Simulation summary

crystal & space group & case & functional & remark & calculated band gap [eV] & measured \\
\hline
germanium(II) selenide (GeSe) & - & 2D form, in-plane strain: -3%, biaxial & HSEsol & doubtful: the k-points may have missed a band edge, or a crossing of bands & 0.74 & - \\
α-quartz SiO2 & P3221 & - & GLLB-SC & - & 9.67 & band gap = 9.0 eV (quartz, approximate) \\
AlGaInP$_3$ & No. 156 & P3m1 ordered phase, 17% dissimilar pairs & SCAN & - & 1.23 & - \\
GaIn$_3$O$_6$ & No. 146 & (0001) biaxial strain, ε = +2.4% & optB88-vdW & - & 0.88 & - \\
ZnHf$_3$ & No. 25 & in the Ti$_3$Zn lattice & PBEsol & - & 0.00 & - \\
magnesium metagermanate (MgGeO$_3$) & No. 155 & (0001) biaxial strain, ε = +2.4% & HSE06 & - & 4.41 & unstrained MgGeO3 (Pbca): optical gap = 5.68 eV (polycrystal, 295 K, diffuse reflectance) \\
rock-salt lead monoselenide & - & - & GW (G₀W₀@PBE) & - & 0.61 & band gap = 0.26 eV (NaCl type, at L) \\
NbTaLi$_2$O$_6$ & No. 146 & (11-20) biaxial strain, ε = +1.5% & HSE06@PBE & - & 5.35 & - \\
In4AsPSb2 & Pm & -1% uniaxial strain along [100] & PBE & - & 0.00 & - \\
Fe3Ni4Hg & Pmmm & +1.6% biaxial strain in the (001) plane, other dimensions held & PBE & - & 0.00 & - \\
WTiO$_5$ & No. 31 & - & PBEsol & - & 0.68 & - \\
Al$_2$PAs & No. 156 & (0001) biaxial strain, ε = +2.4% & r2SCAN+D3(BJ) & - & 2.01 & - \\
tungsten(IV) telluride (WTe$_2$) & - & 2D form, in-plane strain: -1.6%, biaxial & WC & - & 0.00 & - \\
tetragonal silicon(IV) sulfide & - & - & HSE06@PBE & - & 3.83 & - \\
PtNi5Al2 & R-3m & at 2 GPa & WC & - & 0.00 & - \\
chalcopyrite CuBS$_2$ & - & (001) biaxial strain, ε = -1.2% & LDA & - & 1.75 & unstrained CuBS2 (I-42d): band gap = 3.61 eV (powder, UV-Vis diffuse reflectance) \\
aluminium nitride (AlN) & - & - & HSE06 & - & 5.73 & band gap = 5.9 eV (hexagonal, 293 K) \\
In$_5$BN$_6$ & No. 157 & - & PBE0 & - & 1.82 & - \\
vanadyl molybdate (VMoO$_5$) & No. 85 & (001)-plane biaxial strain: +2.4%, cell clamped out of plane & r²SCAN & - & 0.44 & unstrained VMoO5 (P4/n): optical gap = 0.9 eV (direct allowed plot, lower of two edges, photoacoustic spectroscopy) \\
TiSnBa$_2$O$_6$ & No. 123 & under an applied pressure of 4 GPa & HSE06 & - & 3.29 & - \\
platinum(IV) selenide (PtSe$_2$) & - & 2D form, in-plane strain: +1.5%, biaxial & PBE & - & 1.34 & - \\
Cu3Au-type Ni$_3$Sn & - & - & PBEsol & - & 0.00 & Ni3Sn (P63/mmc): band gap = 0 eV (metallic, no gap) \\
GaAlBP3 & P63mc & - & r2SCAN+D3(BJ) & - & 0.00 & - \\
wurtzite aluminium antimonide & No. 186 & - & SCAN & - & 1.18 & AlSb (F-43m): band gap = 1.62 eV (300 K) \\
Mg2LaCu9 & P63/mmc & - & revPBE & - & 0.00 & - \\
Zn$_2$STe & No. 156 & P3m1 ordered phase, 12% dissimilar pairs & r2SCANh & - & 1.24 & ZnS0.5Te0.5 (alloy): band gap = 2.36 eV \\
wurtzite LiBr & P63mc & -4.5% uniaxial strain along [1-100], other dimensions held & GW (G₀W₀@PBE) & - & 7.43 & unstrained LiBr (Fm-3m): band gap = 7.9 eV \\
Si2CO6 & C2 & +2.4% uniaxial strain along [010] & GW (G₀W₀@PBE) & - & 9.30 & - \\
GeSi$_3$ & No. 156 & - & PBE & - & 0.46 & - \\
B1 rubidium bromide & - & (110) biaxial strain, ε = +1.5% & GW (G₀W₀@PBE) & - & 6.57 & unstrained RbBr (rocksalt, Fm-3m): band gap = 7.4 eV \\
Pb3Zn2SeTe4 & C2/m & +1.6% uniaxial strain along [100], other dimensions held & PBEsol & - & 0.00 & - \\
Al4Se3S & P3m1 & - & GW (G₀W₀@PBE) & - & 2.13 & - \\